Calculated properties

SnGe2O6 in C222, no. 21
functional: HSE06@PBE
computed energy gap: 4.37 eV

InGa4N5 in Imm2, no. 44
functional: HSE06@PBE
computed energy gap: 1.94 eV
observed: In0.20Ga0.80N (alloy, P63mc): band gap = 2.4 eV (film, 298 K, n-type, corrected for Fermi energy using interpolated electron mass, resonant Raman scattering)

Li2BC2 in I4/mmm, no. 139, at the lattice parameters of Ga2BC2
functional: r2SCAN+SOC
computed energy gap: 0.00 eV

Sc3AlO6 in R3, no. 146
functional: HSE06
computed energy gap: 6.19 eV

Ru2GeSi in P2_1, no. 4
functional: HSE06@PBE
remark: doubtful: the k-points may have missed a band edge, or a crossing of bands
computed energy gap: 0.33 eV
observed: RuSi0.5Ge0.5 (alloy, P213): band gap = 0.2 eV (electrical transport)

Ge2ZnH6 in I4/mmm, no. 139
functional: PBEsol
computed energy gap: 0.00 eV

MgCd2Zn5S8 in P3m1, no. 156, at the lattice parameters of MgCd2Zn5Se8
functional: MS2
computed energy gap: 1.56 eV

VCo4Ni3Si4 in Pm, no. 6
functional: r2SCAN
computed energy gap: 0.00 eV